Simulation summary

Within r2SCAN meta-GGA, CsSbCO3F2 (P-1) is found to have an average volume per atom of 19 Å^3/atom.
Within r2SCAN+rVV10, orthorhombic ZnCl2 is found to have an average volume per atom of 24 Å^3/atom. Experiment gives ZnCl2 (P21/c) a volume of 25.10 Å³/atom (diffraction).
Within HSE06 hybrid DFT, delafossite ScAgO2 is found to have an average volume per atom of 14 Å^3/atom.
Cu5NiY6Si6 (P-62m) was studied in GGA-PBEsol, where its average volume per atom equals 18 Å^3/atom.